With WC, we obtain for MgHgTe2 [P3m1] a volume of 34 A^3/atom.
Calculations on scheelite-type potassium pertechnetate with DFT-PBEsol yield a volume of 17 A^3/atom. As measured, KTcO4 (I41/a) has a volume of 16.99 Å³/atom (diffraction).
With DFT-HSE06, we obtain for Zr2CuAs4 [P-4m2] (-1.5% biaxial strain in the (001) plane) a volume of 18 A^3/atom.
Calculations on chalcopyrite zinc tin nitride [I-42d] (uniaxial strain ∥ [001]: -1%) with DFT-r2SCAN yield a volume of 13 A^3/atom.
Calculations on KHS [P21/m] with DFT-HSE06 yield a volume of 24 A^3/atom.
With DFT-r2SCAN, we obtain for SrMgZnGa2 [I-4m2] (at 4 GPa) a volume of 20 A^3/atom.
Calculations on MgPb5SSe5 [P2/m] (+4.5% biaxial strain in the (001) plane) with PET-OMat-S (machine-learned potential) yield a volume of 29 A^3/atom.
With vdW-DF2, we obtain for PdCuAl2 [Fm-3m] a volume of 15 A^3/atom.
With PET-OMat-S (machine-learned potential), we obtain for Hf3AgGa2 [P4/mmm] a volume of 19 A^3/atom.
With rev-vdW-DF2, we obtain for zinc(II) selenide (ZnSe) [P6_3/mmc] a volume of 20 A^3/atom. Experimentally, ZnSe (F-43m) has a volume of 22.55 Å³/atom (diffraction).
Calculations on VNb5N6 [R32] with DFT-r2SCAN yield a volume of 11 A^3/atom.
Calculations on TaRhCu4 [F-43m] with DFT (LDA) yield a volume of 12 A^3/atom.
Calculations on Ru3As2 [P-3m1] with DFT-HSE06 yield a volume of 15 A^3/atom.
Calculations on Rb2AuCuSe2 [C2/m] (uniaxial strain ∥ [100]: +1%) with PET-MAD-S 1.6 (machine-learned potential) yield a volume of 34 A^3/atom.
With DFT-HSE06, we obtain for In5Cu [P-3m1] a volume of 24 A^3/atom.
Calculations on PbSiGe6 [I-4] (biaxially strained by +2% in the (001) plane) with DFT-HSE06 yield a volume of 25 A^3/atom.
With DFT (LDA), we obtain for Al2RuGa3 [R-3m] a volume of 15 A^3/atom.
With DFT-PBEsol, we obtain for ZnGePAs [Cc] a volume of 21 A^3/atom.
With SCAN+rVV10, we obtain for SrCaO4 [P2/c] a volume of 14 A^3/atom.
With DFT-r2SCAN, we obtain for CaAgF4 [I4/mcm] a volume of 14 A^3/atom.
With DFT-HSE06, we obtain for Li2ZnThTe4 [P2/m] a volume of 28 A^3/atom.
With MS2, we obtain for Cs2NaAlF6 [Fm-3m] a volume of 16 A^3/atom. In experiments on Cs2NaAlF6 (R-3m), the volume is 16.42 Å³/atom (diffraction).
With PET-OMAD-S (machine-learned potential), we obtain for Sc7GaN8 [P4/mmm] a volume of 11 A^3/atom.
Calculations on SrRu2Ge2 [I4/mmm] with DFT-HSE06 yield a volume of 19 A^3/atom.
Calculations on kesterite-type Cu2ZnGeTe4 (biaxially strained by -1.5% in the (001) plane) with DFT-PBEsol yield a volume of 26 A^3/atom.
With SCAN, we obtain for Fe2AlSi [P4/mmm] (biaxially strained by -2.4% in the (100) plane) a volume of 10 A^3/atom.
Calculations on HfGe2TiO8 [Cmmm] with DFT-r2SCAN yield a volume of 10 A^3/atom.
With DFT-PBEsol, we obtain for MgZn4O5 [I4/m] a volume of 10 A^3/atom.
Calculations on Zr2PdAu [Fm-3m] with DFT-PBEsol yield a volume of 19 A^3/atom.
With DFT-HSE06, we obtain for Pd3MgCu2 [P-3m1] a volume of 14 A^3/atom.
Calculations on Hf2Sn [I4/mcm] with HSE12s yield a volume of 22 A^3/atom.
Calculations on MnLi5 [Cmmm] with DFT-PBEsol (remark: not the ground state) yield a volume of 18 A^3/atom.